Simulation summary

When TiAu (Pm-3m) is measured, the volume is 17.23 Å³/atom (diffraction). When B11 TiAu (P4/nmm) is calculated with PET-OMat-S (machine-learned potential), the atomic volume is 17.1 A^3/atom. Experiment gives Mg3Sb2 (P-3m1) a band gap of 0.82 eV (hexagonal). When trigonal Mg$_{3}$Sb$_{2}$ is calculated with PBE (remark: doubtful: the gap is so narrow that the bands may be crossed or inverted), the calculated VBM–CBM gap is 0.10 eV. We ran HSE06@PBE on BeCdSeTe (Pmm2) and found that its calculated min. direct gap is 1.796 eV. Experiment gives BeO (wurtzite, P63mc) a band gap of 10.6 eV. We ran HSE06@PBE on zincblende BeO and found that its calculated VBM–CBM gap is 8.74 eV. We ran r2SCAN on HfTaN$_{2}$ (P$\bar{6}$m2) and found that its atomic volume is 11.1 A^3/atom. Experimentally, unstrained OsO2 (P42/mnm) has a highest zone-centre phonon of 725 cm⁻¹ (single crystal, 295 K, Raman). We ran r2SCAN on rutile-type OsO$_{2}$ (+3% (001) biaxial strain) (remark: without LO-TO splitting) and found that its highest phonon wavenumber at q = 0 (without LO–TO splitting) is 660 1/cm. When Ni$_{2}$AgSn (Fm$\bar{3}$m) is calculated with PET-OMat-S (machine-learned potential), the atomic volume is 14.7 A^3/atom. When Ru$_{2}$MoNi (P$\bar{6}$m2) is calculated with PBEsol, the atomic volume is 13.2 A^3/atom.